Calculated properties

## L12-ordered CoPd3
GGA-PBE results
volume: 14 Å³ per atom

## rhombohedral Cd5Hg3S7Se [R3m]
PET-OMat-S (machine-learned potential) results
elastic constant C44: 14.78 GPa
Poisson's ratio (Hill average): 0.348
longitudinal speed of sound in a polycrystal: 3.586 km/s
transverse speed of sound in a polycrystal: 1.730 km/s
elastic Debye temperature: 193.2 K

## rhombohedral Cd2SeTe [R3m]
GGA-PBE results
remark: without LO-TO splitting
top optical phonon: 164 cm⁻¹

## cubic ZrSe2 [Fm-3m]
rev-vdW-DF2 results
remark: without LO-TO splitting
top optical phonon: 156 cm⁻¹

## orthorhombic Mg3Pb5O8 [Imm2]
GGA-PBEsol results
density: 6.847 g/cm³
mean distance to the nearest neighbour: 2.098 Å
lattice constant a: 5.639 Å
lattice constant b: 5.670 Å
lattice constant c: 18.77 Å
mean distance from the Mg site to its 4 nearest neighbours: 1.994 Å

## rhombohedral Na2TaNbO6 [R3]
GW (G0W0 from PBE) results
calculated smallest direct gap: 4.099 eV

## monoclinic PdPt2Co3O6 [C2/m], -1.2% biaxial strain in the (001) plane
GGA-PBEsol results
calculated band gap: 0.0 eV

## rhombohedral Rb4PtPdF12 [R-3m], -0.8% biaxial strain in the (0001) plane
GGA-PBE results
energy relative to the unstrained cell: 0.257 meV/atom
mean in-plane stress, positive in tension: -0.211 GPa

## SnCuO2, sheet, +4.5% uniaxial strain in its plane, at right angles to a shortest lattice vector, other dimensions held
GGA-PBEsol results
energy relative to the unstrained cell: 11.97 meV/atom
uniaxial stress, positive in tension: 2.417 N/m

## tetragonal CdZn4S5 [I-4m2]
GGA-PBE results
bulk modulus: 66 GPa

## rhombohedral Nd2AlGaO6 [R-3], +1.5% biaxial strain in the (0001) plane
SevenNet-l3i5 (machine-learned potential) results
energy relative to the unstrained cell: 6.326 meV/atom
mean in-plane stress, positive in tension: 5.856 GPa

## monoclinic InGa2Al3N6 [Cm]
GGA-PBE results
shortest distance from In to its first shell of neighbours: 2.102 Å
longest distance from In to its first shell of neighbours: 2.151 Å

## monoclinic Sn3GeO4 [Cm], at 1.5 GPa
HSE06@PBE results
calculated band gap: 2.0 eV

## rhombohedral BaTiO3 [R3m], -0.8% biaxial strain in the (0001) plane
HSE06 results
calculated smallest direct gap: 4.414 eV
measured: unstrained BaTiO3 (P4mm): smallest direct gap 3.05 eV (298 K, optical absorption)

## orthorhombic Zr3Ge3N8 [Imm2]
MACE-MPA-0+D3(BJ) (machine-learned potential) results
shear modulus (Hill average): 63.13 GPa
Young's modulus (Hill average): 168.1 GPa
Poisson's ratio (Hill average): 0.331
longitudinal speed of sound in a polycrystal: 6.508 km/s
transverse speed of sound in a polycrystal: 3.269 km/s
elastic Debye temperature: 475.2 K

## rock-salt LaAs [Fm-3m]
GGA-PBE results
volume: 30 Å³ per atom
measured: volume 28.72 Å³/atom (diffraction)

## monoclinic CuAlSi2O6 [C2/c]
MACE-MPA-0 (machine-learned potential) results
lowest optical phonon at the zone centre (negative if imaginary): 26.11 cm⁻¹

## hexagonal Ti3AlC2 [P6_3/mmc]
GGA-PBEsol results
bulk modulus: 168 GPa
measured: bulk modulus 165 GPa (295 K)

## monoclinic Rb2MoO4, +2.25% uniaxial strain along [100]
GGA-PBE results
hole mass (harmonic mean over directions): 4.322 m_e
uniaxial stress, positive in tension: 0.621 GPa

## beta-PbO2 [P4_2/mnm]
GGA-PBE results
lowest optical phonon at the zone centre (negative if imaginary): 38.66 cm⁻¹

## Ge2C [P-3m1]
GGA-PBE results
density: 4.901 g/cm³
mean distance to the nearest neighbour: 2.109 Å
lattice constant a: 3.716 Å
lattice constant c: 8.911 Å
mean distance from the C site to its 4 nearest neighbours: 2.130 Å

## Mg2GeSiO6 [Cc], +2.4% biaxial strain in the (010) plane, other dimensions held
HSE06@PBE results
calculated band gap: 5.0 eV

## Sc2PBr [P4/mmm], at 8 GPa
PET-MAD-S 1.6 (machine-learned potential) results
volume: 17 Å³ per atom

## trigonal EuMg2Sb2 [P-3m1]
WC results
largest spin moment on one atom: 6.821 μB

## orthorhombic MgSiSb2 [Pna2_1]
GGA-PBEsol results
calculated band gap: 0.7 eV

## rhombohedral ScInGa2O6 [R3], -0.75% biaxial strain in the (0001) plane
GGA-PBE results
volume: 11 Å³ per atom

## tetragonal Sn2HfTiO6 [P4/mmm]
GGA-PBEsol results
volume: 13 Å³ per atom

## tetragonal Mn2NiSi [I-4m2]
GGA-PBE results
remark: doubtful
net moment: 0.2 μB per atom

## rhombohedral Sn4As3 [R-3m]
GGA-PBEsol results
energy of formation: -0.1 eV per atom

## ReSSe, sheet
r²SCAN results
remark: doubtful
work function: 3.7 eV

## orthorhombic Hf3Zr2CN4 [Immm], +2.4% biaxial strain in the (001) plane
GGA-PBEsol results
longest distance from Zr to its first shell of neighbours: 2.323 Å
strain normal to the (001) plane: -1.467 %

## ZnTe, +1.5% biaxial strain in the (001) plane
GGA-PBEsol results
energy relative to the unstrained cell: 2.379 meV/atom
mean in-plane stress, positive in tension: 0.947 GPa